HSE gives In<sub>2</sub>PAs (P-4m2, no. 115) a calculated band gap of 0.74 eV.

DFT-LDA gives Na2Ba6BiAsO12 (R-3) a calculated band gap of 2.04 eV.

GW (G0W0@PBE) predicts that GaIn<sub>3</sub>P<sub>4</sub> (P-43m, no. 215) has a calculated band gap of 1.38 eV. Experimentally, In0.75Ga0.25P (P63mc) has a band gap of 1.6 eV (nanostructure, 10 K, photoluminescence assigned to band-to-band emission).

GGA-PBE gives ScInSe3 (I-4m2) (-1.5% biaxial strain in the (001) plane) a calculated band gap of 0.00 eV.